Calculated properties

Sr2PtZn (space group Amm2, orthorhombic) / GGA-PBEsol / volume per atom: 27.6 Å3/atom
ZrTa2C2 (space group Immm, orthorhombic) / HISS / calculated energy gap: 0.00 eV
BaSr2Ca3 (space group P4/mmm, tetragonal) / GGA-PBEsol (remark: doubtful) / phonon-limited in-plane resistivity ρab at room temperature: 82.14 micro-ohm cm / phonon contribution to the c-axis resistivity at room temperature: 98.73 micro-ohm cm / e-ph coupling constant: 0.314 / electron mean free path λ (300 K): 4.882 nm
chromium monophosphide (CrP) (space group Cmcm, orthorhombic) / SevenNet-l3i5 (machine-learned potential) / wavenumber of the lowest-lying optical phonon at the Brillouin zone centre (negative if imaginary): 148.8 cm-1
W3MoC2Si2 (space group P3m1, trigonal) / PET-OMat-S (machine-learned potential) / incompressibility: 233 GPa
SrMg4S2O3 (space group Cm) / HSE / calculated energy gap: 3.25 eV
SrLaAuS3 (space group Cmcm, orthorhombic) / GGA-PBEsol / calculated energy gap: 1.56 eV
KAlSiO4 (space group I-4, tetragonal) / r²SCAN / directionally averaged hole effective mass (harmonic mean): 2.397 m_0
MgTl2SiTe4 (space group I-42m, tetragonal), +1.5% uniaxial strain along [100] / HSE / volume per atom: 32.6 Å3/atom
Mo4CuGa (space group I422, tetragonal) / PET-OMat-S (machine-learned potential) / wavenumber of the lowest-lying optical phonon at the Brillouin zone centre (negative if imaginary): 90.91 cm-1
Fe5S4 (space group I4/m, tetragonal) / PET-OMat-S (machine-learned potential) (remark: doubtful: it relaxed to a cell whose proportions differ from the given one's by over 8%) / Hill-averaged shear modulus GH: 43.86 GPa / modulus of elasticity (Hill average): 61.91 GPa / single-crystal elastic constant C11: 75.00 GPa / single-crystal elastic constant C12: 31.60 GPa / single-crystal elastic constant C13: -28.38 GPa / single-crystal elastic constant C33: 44.06 GPa
kesterite-type copper zinc tin sulfide, -1.5% uniaxial strain along [001] / PET-OMat-S+D3(BJ) (machine-learned potential) / average lattice thermal conductivity at room temperature: 9.786 W/(m K) / basal-plane (⊥ c) lattice thermal conductivity at room temperature: 9.792 W/(m K) / lattice thermal conductivity κL along c at room temperature: 9.775 W/(m K) / mean κ_lat of the monoisotopic crystal at room temperature: 9.958 W/(m K); vs experiment: unstrained Cu2ZnSnS4 (I-4): thermal conductivity 5.1 W/(m K) (single crystal, 295 K, 3-omega method)
HfTiCu (space group P4/mmm) / r²SCAN / E_form: -0.12 eV/atom
SrZrV2O8 (space group P-3m1) / GGA-PBEsol / single-crystal elastic constant C33: 108.9 GPa / single-crystal elastic constant C44: 20.73 GPa / Poisson's ratio (Hill): 0.346 / polycrystalline P-wave velocity: 5.455 km/s / polycrystalline shear wave velocity: 2.649 km/s / θD from the mean sound velocity: 355.4 K
BaCuSn (space group P-6m2, hexagonal), on the lattice of BaAuSn / r²SCAN / electronic density of states near the Fermi level (within about 0.2 eV): 0.697 states/eV per atom / Fermi-surface average of vF: 4.123 10⁵ m/s / orientationally averaged unscreened plasma frequency: 3.548 eV / ωp (basal plane): 3.331 eV / bare c-axis plasma frequency ωp,c: 3.947 eV / ρ0λ averaged over transport directions: 20.38 10⁻¹⁶ Ω m²
In6WO12 (space group R-3), +3% biaxial strain in the (0001) plane, other dimensions held / GGA-PBEsol (remark: without LO-TO splitting) / highest phonon wavenumber at q = 0 (without LO–TO splitting): 767 cm-1
Co3Si (space group P63/mmc), -2.4% uniaxial strain along [0001] / r²SCAN / electronic density of states near the Fermi level (within about 0.2 eV): 0.924 states/eV per atom / E(ε) − E(0): 8.766 meV/atom / uniaxial stress σ (positive in tension): -11.71 GPa
nitrogen dioxide (NO2) (space group P-1, triclinic), at 4 GPa / SevenNet-l3i5+D3(BJ) (machine-learned potential) / wavenumber of the lowest-lying optical phonon at the Brillouin zone centre (negative if imaginary): 122.2 cm-1
Sr3CaCl8 (space group Pm-3m, cubic) / r²SCAN / mass per unit volume: 2.936 g/cm3 / mean nearest-neighbour distance: 2.964 Å / cell parameter a: 6.923 Å / mean nearest-neighbour (NN) distance of strontium for a coordination number of 8: 3.015 Å / mean nearest-neighbour (NN) distance of calcium for a coordination number of 8: 2.947 Å
Ti3MoNi2 (space group P4/mmm, tetragonal) / DFT-LDA / electronic density of states near the Fermi level (within about 0.2 eV): 1.185 states/eV per atom
CsLaS2 (space group R3m, rhombohedral) / TM / calculated energy gap: 2.59 eV
Mg3ZnS2SeTe (space group Pm) / vdW-DF3-opt1 / electron effective mass m*: 0.20 m_0
SnHf2SiO8 (space group Cmmm, orthorhombic) / r²SCAN / mass per unit volume: 7.823 g/cm3 / mean nearest-neighbour distance: 1.911 Å / cell parameter a: 6.568 Å / b lattice parameter: 6.617 Å / c-axis length: 6.172 Å / average of the 6 shortest interatomic distances from the Hf site: 2.072 Å
SrPt2Cu3 (space group P6/mmm, hexagonal) / BEEF-vdW / E_form: -0.37 eV/atom
BaAgSi2P3 (space group P21/m, monoclinic), on the lattice of BaCuSi2P3 / HSE / calculated minimum direct energy gap: 2.260 eV
Al3P2As (space group P3m1, trigonal) / PET-OMAD-S (machine-learned potential) / volume per atom: 21.2 Å3/atom
Cu4SSeTe2 (space group P3m1, trigonal) / GGA-PBEsol / E_form: -0.05 eV/atom
hexagonal molybdenum phosphide, +3% biaxial strain in the (11-20) plane, other dimensions held / r²SCAN (remark: without LO-TO splitting) / highest phonon wavenumber at q = 0 (without LO–TO splitting): 375 cm-1; vs experiment: unstrained MoP (P-6m2): highest zone-centre phonon 409 cm⁻¹ (single crystal, Raman at room temperature)
K2BaS2 (space group I4/mmm, tetragonal) / PET-OMat-S (machine-learned potential) / wavenumber of the lowest-lying optical phonon at the Brillouin zone centre (negative if imaginary): -54.62 cm-1
In2HfN3 (space group P-3m1, trigonal) / HSE / E_form: -0.25 eV/atom
MnTe (space group Cmc21), -2.4% biaxial strain in the (100) plane / DFT-LDA / magnetic moment per atom: 0.00 μB per atom
LaYCu2Si2 (space group P-3m1, trigonal) / rev-vdW-DF2 (remark: doubtful: it includes the strain energy of another functional's geometry) / E_form: -0.65 eV/atom